{"formula": "copper cadmium gallium sulfide (CuCdGaS₃)", "sg": "No. 8", "xc": "r²SCAN", "principal component of the electric field gradient at the gallium site [×10²¹ V/m²]": -4.93, "electric field gradient asymmetry η at the gallium nucleus": 0.28, "magnitude of CQ(Ga) [MHz]": 20.4, "highest NQR transition frequency for Ga [MHz]": 10.3}
{"formula": "Mg-Pt-In compound Mg₄Pt₂In₅", "sg": "No. 10", "xc": "r²SCAN", "occupation n_5d per Pt atom": 9.3, "centroid of the occupied Pt 5d PDOS (EF = 0) [eV]": -3.35, "occupation n_5s per In atom": 1.3, "centroid of the occupied In 5s PDOS (EF = 0) [eV]": -5.34, "occupation n_5p per In atom": 2.4, "centroid of the occupied In 5p PDOS (EF = 0) [eV]": -3.14}
{"formula": "calcium palladium phosphide (CaPd₂P₂)", "sg": "No. 129", "xc": "r²SCAN", "g(EF) [per eV per atom]": 0.40}
{"formula": "BaGaNO", "sg": "No. 29", "xc": "r²SCAN", "bulk/shear modulus ratio": 2.14, "longitudinal sound velocity [km/s]": 5.02, "transverse sound velocity [km/s]": 2.69, "vm [km/s]": 3.01, "ΘD [K]": 354, "κ_min [W m⁻¹ K⁻¹]": 0.91}
{"formula": "EuRhAl4Si2", "sg": "P4/mmm", "xc": "r²SCAN", "total magnetic moment per atom [μ_B/atom]": 0.0, "observed": "saturation moment per atom = 0.875 μB (tetragonal ordered KCu4S3-type, single crystal, 1.8 K, isothermal magnetization)"}
{"formula": "C₁₆H₁₄F₂O₃S", "sg": "No. 1", "xc": "r2SCAN+rVV10", "effective mass of electrons [mₑ]": 2.60}
{"formula": "Ba-Sc-Bi compound Ba₃Sc₂Bi₄", "sg": "No. 12", "xc": "r2SCAN+rVV10", "solar absorptance of an opaque sample [%]": 65, "VLT (10 nm film) [%]": 40, "spectral extent of optical hyperbolicity [eV]": 0.00, "average interband ε₂ between 800 and 2500 nm": 4.8}
{"formula": "Ba-Y-Au compound BaYAu", "sg": "No. 129", "xc": "r²SCAN", "wavelength of the dip in reflectivity [nm]": 580, "R at the reflectance dip [%]": 42}
{"formula": "C₁₅H₁₄N₂O₆", "sg": "No. 2", "xc": "r2SCAN+rVV10", "hole mass along an axis tilted 12° from [11̄0] [mₑ]": 4.3, "effective mass of holes at 19° to the a-axis [mₑ]": 9.7, "mh at 7° to the (001) plane normal [mₑ]": 43}
{"formula": "lanthanum magnesium nickel oxide (La₂MgNiO₆)", "sg": "No. 148", "xc": "r2SCAN+U", "stiffness coefficient c11 [GPa]": 254, "stiffness coefficient c12 [GPa]": 123, "stiffness coefficient c13 [GPa]": 115, "stiffness coefficient c33 [GPa]": 298, "stiffness coefficient c44 [GPa]": 93.0, "stiffness coefficient c14 [GPa]": 5.1}
{"formula": "Mg-Pd-Cu-In compound Mg₃Pd₂CuIn₃", "sg": "No. 189", "xc": "r²SCAN", "real part ε1 of the complex permittivity for 633 nm light": -14, "ε2 at 633 nm": 11}
{"formula": "Ba₂HfS₂Te₂", "sg": "No. 139", "xc": "r2SCAN+rVV10 shifted to the HSE06 gap", "calculated blueshift of the absorption onset from the bandgap [eV]": 0.80, "direct-transition absorption onset at α = 10 × 10⁴ cm⁻¹ [eV]": 2.26, "absorption coefficient at 589 nm from direct transitions [per μm]": 8.5, "ideal solar cell efficiency η (thickness L = 0.5 μm, direct absorption) [%]": 12.3}
{"formula": "cesium potassium sodium bromide (Cs₄K₃NaBr₈)", "sg": "No. 166", "xc": "r2SCAN+rVV10", "effective mass of electrons [mₑ]": 0.39}
{"formula": "Ni9Ga2Sb", "sg": "P4/mmm", "xc": "r²SCAN", "DOS(EF) (with SOC) [per eV per atom]": 0.46}
{"formula": "C₄H₉NaO₇", "sg": "No. 2", "xc": "r2SCAN+rVV10", "bulk/shear modulus ratio": 3.09, "longitudinal sound velocity [km/s]": 4.46, "transverse sound velocity [km/s]": 2.12, "vm [km/s]": 2.39, "ΘD [K]": 341, "κ_min [W m⁻¹ K⁻¹]": 1.1}
{"formula": "La5Mg4Al4", "sg": "I4/m", "xc": "r²SCAN", "total magnetic moment per atom [μ_B/atom]": 0.2}
{"formula": "titanium vanadium oxide (TiV₂O₄)", "sg": "No. 227", "xc": "r2SCAN+U", "atomic volume [Å³ per atom]": 11}
{"formula": "NaZnSbS3", "sg": "P21/m", "xc": "r2SCAN+rVV10 shifted to the HSE06 gap", "calculated blueshift of the absorption onset from the bandgap [eV]": 0.44, "direct-transition absorption onset at α = 10 × 10⁴ cm⁻¹ [eV]": 3.37, "absorption coefficient at 589 nm from direct transitions [per μm]": 0.00, "ideal solar cell efficiency η (thickness L = 0.5 μm, direct absorption) [%]": 5.6}
{"formula": "V8WMo4", "sg": "Cm", "xc": "r²SCAN", "N_3d(EF) of V in states/(eV·V atom)": 1.03, "N_5d(EF) of W in states/(eV·W atom)": 0.41, "N_4d(EF) of Mo in states/(eV·Mo atom)": 0.43}
{"formula": "Pt-Cu-Ag compound Pt₃CuAg₂", "sg": "No. 164", "xc": "r²SCAN", "real part ε1 of the complex permittivity for 633 nm light": -9.9, "ε2 at 633 nm": 16}
{"formula": "Gd2Cu2O2SeS", "sg": "P4mm", "xc": "r²SCAN", "bulk/shear modulus ratio": 2.22, "longitudinal sound velocity [km/s]": 4.44, "transverse sound velocity [km/s]": 2.36, "vm [km/s]": 2.63, "ΘD [K]": 310, "κ_min [W m⁻¹ K⁻¹]": 0.80}
{"formula": "chromium diiodide (CrI₂)", "sg": "No. 12", "xc": "r2SCAN+U+rVV10", "stiffness coefficient c11 [GPa]": 28.9, "stiffness coefficient c12 [GPa]": 10.2, "stiffness coefficient c13 [GPa]": 6.7, "stiffness coefficient c22 [GPa]": 72.5, "stiffness coefficient c23 [GPa]": 7.9, "stiffness coefficient c33 [GPa]": 23.6}
{"formula": "Ti-Fe-Al compound Ti₂Fe₃Al", "sg": "No. 123", "xc": "r²SCAN", "interband ε2 at 0.5 eV": 14, "interband ε2 at 0.75 eV": 12, "interband ε2 at 1 eV": 6.6, "interband ε2 at 1.25 eV": 12, "interband ε2 at 1.5 eV": 21, "interband ε2 at 2 eV": 27}
{"formula": "BrClI", "sg": "No. 1", "xc": "r2SCAN+rVV10 shifted to the HSE06 gap", "n(0)": 2.49, "high-frequency dielectric constant": 6.22, "index of refraction at 589 nm": 3.11, "birefringence in the long-wavelength limit": 1.026, "Δn at 589 nm": 2.094, "direct-transition absorption onset at α = 1 × 10⁴ cm⁻¹ [eV]": 2.41}